First-principles data

At the r²SCAN level, TlMn3I8 (space group R-3m) shows a paramagnetic Curie temperature θp of 5.6 K.
According to r²SCAN, WFeSi (space group Pnma) has a paramagnetic Curie temperature θp of 107 K.
According to r²SCAN, Ra2MgRuO6 (space group Fm-3m) (remark: With all its spins parallel, the crystal lies 17 meV per spin above this order in r2SCAN, which is far more than in the model. So its spins don't follow the model, and none of these values can be relied on) has a paramagnetic Curie temperature θp of 3.0 K.
According to r²SCAN, GaGe4V20S40 (space group I-4) has a paramagnetic Curie temperature θp of 328 K.
At the r²SCAN level, NiPdPtIn (space group F-43m) shows a paramagnetic Curie temperature θp of 22 K.
At the r²SCAN+U level, Na3Eu3AlP4 (space group P63mc) shows a paramagnetic Curie temperature θp of 17 K.
According to r²SCAN, Sr3Ca5Mn7TiO24 (space group Cm) has a paramagnetic Curie temperature θp of -251 K.
According to r²SCAN, V2Rh3Zn (space group P4/mmm) has a paramagnetic Curie temperature θp of 198 K.
According to r²SCAN, Ti2AuGa (space group P4/mmm) has a paramagnetic Curie temperature θp of 321 K.
At the r²SCAN+U level, EuMgSi (space group Pnma) shows a paramagnetic Curie temperature θp of 3.4 K. As measured, it has a Curie-Weiss temperature of 14.5 K (by magnetic susceptibility, on a polycrystal).
According to r²SCAN, MoMnP (space group P-62m) has a paramagnetic Curie temperature θp of 43 K.
At the r²SCAN level, Mn3Fe (space group Cmcm) shows a paramagnetic Curie temperature θp of -1780 K.
At the r²SCAN level, SrMnAl9 (space group P63/mmc) (remark: With all its spins parallel, the crystal lies 38 meV per spin above this order in r2SCAN, which is far more than in the model. So its spins don't follow the model, and none of these values can be relied on) shows a paramagnetic Curie temperature θp of 99 K.
At the r²SCAN+U level, BaEuMgSb2 (space group Cmc21) shows a paramagnetic Curie temperature θp of 1.3 K.
According to r²SCAN, Ti3Nb2In2 (space group C2/m) has a paramagnetic Curie temperature θp of 14 K, a spin-wave stiffness of 1280 meV Å² and an exchange stiffness parameter of 2.2 pJ/m.
According to r²SCAN, Hf3MnAl3Si2 (space group P-62m) (remark: With all its spins parallel, the crystal lies 39 meV per spin above this order in r2SCAN, which is far less than in the model. So its spins don't follow the model, and none of these values can be relied on) has a paramagnetic Curie temperature θp of -301 K.